Simulation summary

SnAl2Si3O11 (space group P1); r²SCAN+D3(BJ); energy of formation -2.79 eV/atom
ordered Mg0.5Zn0.5O (space group P4/mmm); DD-r²SCANH; theoretical smallest direct gap 5.766 eV; vs measured: Mg0.5Zn0.5O (alloy, P63mc): band gap = 4.5 eV (film)
ordered Au3Ta0.5Nb0.5S4 (space group P-4m2); DFT-r2SCAN; theoretical band gap 0.66 eV
Cs3K2LiSb2 (space group R-3m); DFT-r2SCAN; volume 42.0 Å³/atom
HfMgSiO5 (space group C2/c); DFT-r2SCAN; lowest optical phonon at the zone centre (negative if imaginary) -170.9 cm⁻¹; mean electronic relative permittivity 3.101; long-wavelength refractive index (mean over directions) 1.761
AgCu3Ba2O4 (space group C2/m), at p = 3 GPa; DFT-PBEsol; volume 15.9 Å³/atom
ordered In0.5Al0.5P0.75As0.25 (space group P-4m2), uniaxial [110] strain of +3%; PET-MAD-S 1.6 (machine-learned potential); lowest optical phonon at the zone centre (negative if imaginary) 54.22 cm⁻¹
4H-Ag (space group P63/mmc), +2.4% uniaxial strain along [11-20]; DFT-PBEsol; density of states within about 0.2 eV of the Fermi level 0.274 states/eV per atom; mean Fermi velocity 13.44 10⁵ m/s; energy relative to the unstrained cell 3.041 meV/atom; uniaxial stress, positive in tension 2.249 GPa
In2AlSb3 (space group Cmc21); HSEsol; theoretical smallest direct gap 0.803 eV
Zn6MgSe6Te (space group R3m), using the MgCd6Se6Te cell parameters; DFT-HSE06; theoretical band gap 0.90 eV
BiPb2Sr (space group P4/mmm), +1.6% equibiaxial strain in (110), other strain components zero; vdW-DF-C09; mean Fermi velocity 6.326 10⁵ m/s; energy relative to the unstrained cell 5.103 meV/atom; mean in-plane stress, positive in tension 1.534 GPa
BiInRb2Cl6 (space group R3); DFT-r2SCAN; volume 35.2 Å³/atom
ordered ZnSe0.25Te0.75 (space group R3m); DFT (LDA); elastic constant C13 34.28 GPa; elastic constant C33 107.4 GPa; elastic constant C44 23.72 GPa; Poisson's ratio (Hill average) 0.299; longitudinal speed of sound in a polycrystal 4.038 km/s; transverse speed of sound in a polycrystal 2.164 km/s
AgPt (space group P-6m2); DFT-r2SCAN; energy of formation -0.07 eV/atom
In4N3P (space group Pm); DFT-r2SCAN; energy of formation -0.06 eV/atom
Rb4HgP2 (space group R-3m); DFT-HSE06; volume 40.6 Å³/atom
MoMgO4 (space group Cmcm); MS1; hole mass (harmonic mean over directions) 1.370 m_e
EuGe2-type BaSi2, sheared by +3.6% between the [0001] and [1-100] axes; DFT-r2SCAN; mean distance to the nearest neighbour 2.717 Å; shortest distance from Si to its first shell of neighbours 2.434 Å; longest distance from Si to its first shell of neighbours 2.455 Å
Si5C3 (space group R3m), uniaxial [0001] strain of -1%; r²SCAN+D3(BJ)-ATM; volume 12.2 Å³/atom
Al3NPAs (space group P3m1), -0.5% equibiaxial strain in (11-20); DFT-HSE06; theoretical band gap 0.21 eV
PtRu4Hf (space group F-43m), using the HfCo4Pt cell parameters; DFT-r2SCAN; lowest optical phonon at the zone centre (negative if imaginary) -108.8 cm⁻¹
Nb2SnSrO8 (space group C2/m); DFT-HSE06; volume 16.6 Å³/atom
InSbSnS (space group R3m); DFT-PBEsol; volume 29.8 Å³/atom
Al3Ga2InSb6 (space group P3m1), +1% equibiaxial strain in (11-20); PET-MAD-S 1.6+D3(BJ) (machine-learned potential); volume 30.1 Å³/atom